First-principles data

compound, space group, case, theory, remark, result, experimental value
Ga₃AlO₆, R3, -, DFT-PBEsol, -, me* 0.27 m0, -
LaH₂I, R3̄m, -, rev-vdW-DF2, -, K0 32 GPa, -
RuMn₃Ti₄, Pmmm, -, MACE-MPA-0 (machine-learned potential), -, volume 13.6 Å³ per atom, -
HfN, F4̄3m, -, DFT-r2SCAN, -, volume 14.6 Å³ per atom, HfN (Fm-3m): volume = 11.53 Å³/atom (diffraction)
AlHg₂LiSe₄, I4̄, -, DFT-PBEsol, -, calculated electronic band gap 0.95 eV, -
PdO₂F, C222₁, "under biaxial strain of +3% in the (010) plane, other dimensions fixed", DFT-HSE06, -, D(E) averaged from about 0.2 eV below to about 0.2 eV above EF 0.390 states/eV per atom, -
RePbF₆, R3̄m, -, DFT-PBEsol, without LO-TO splitting, highest phonon wavenumber at q = 0 (without LO–TO splitting) 618 cm^-1, -
TcBa₂Se₄, I4/mmm, biaxially strained by +2.4% in the (100) plane, PET-OMAD-S (machine-learned potential), -, volume 28.0 Å³ per atom, -
Sn₃Si₃N₈, Pm, -, TASK, -, calculated electronic band gap 2.82 eV, -
AlTa₂Hf₃C₂, P3m1, -, DFT-r2SCAN, -, calculated electronic band gap 0.00 eV, -
AlCrMo₄N₂, P6̄m2, -, DFT-r2SCAN, -, ΔHf -0.04 eV/atom, -
BiVO₃, Pm3̄m, -, AM05, not the ground state, D(E) averaged from about 0.2 eV below to about 0.2 eV above EF 0.558 states/eV per atom; largest on-site spin moment 0.002 Bohr magnetons, -
CoRuW, P6₃/mmc, -, DFT-r2SCAN, -, volume 13.1 Å³ per atom, -
C₄H₁₂AgN₂O₆, C2/c, -, rVV10, -, ΔHf -0.63 eV/atom, -
CO₂, Fm3̄m, -, DFT-HSE06, -, D(E) averaged from about 0.2 eV below to about 0.2 eV above EF 0.426 states/eV per atom; average Fermi velocity 4.651 10⁵ m/s, -
C8H7NTe2, P21, -, HSE06+D3, -, first-shell ⟨d⟩ at the Te site 1.995 Å, -
Pt₄VGe₃, I4/mmm, -, BEEF-vdW, -, net magnetic moment μ 0.23 Bohr magnetons per atom, -
Cu₄BaP₂, R3̄m, -, PET-OMat-S (machine-learned potential), -, lowest optical-branch frequency at the BZ center (negative for an imaginary mode) 69.77 cm^-1, -
MnPbNaH₆, F4̄3m, -, DFT-r2SCAN, -, density 5.020 g/cm³; mean nearest-neighbour (NN) spacing 1.847 Å; lattice constant a 7.277 Å; mean bond length between the Mn site and its 6 nearest neighbours 1.638 Å, -
Ga₄InP₂As₃, Imm2, in the InGa₄P₂Sb₃ lattice, v2-sregTM, -, calculated electronic band gap 0.00 eV, -
Ti2VPtN, P4/mmm, -, vdW-DF-C09, -, calculated electronic band gap 0.00 eV, -
CaCrF6, R-3m, -, mBEEF, -, D(E) averaged from about 0.2 eV below to about 0.2 eV above EF 0.578 states/eV per atom; spin polarization near the Fermi level 100 %; largest on-site spin moment 2.077 Bohr magnetons, -
MoZrSi, I4/mmm, -, PET-OMat-S (machine-learned potential), -, volume 17.2 Å³ per atom, -
Hg₄Au₃AgS₄, P1̄, "under biaxial strain of +3% in the (100) plane, other dimensions fixed", DFT-PBEsol, -, calculated electronic band gap 0.38 eV, -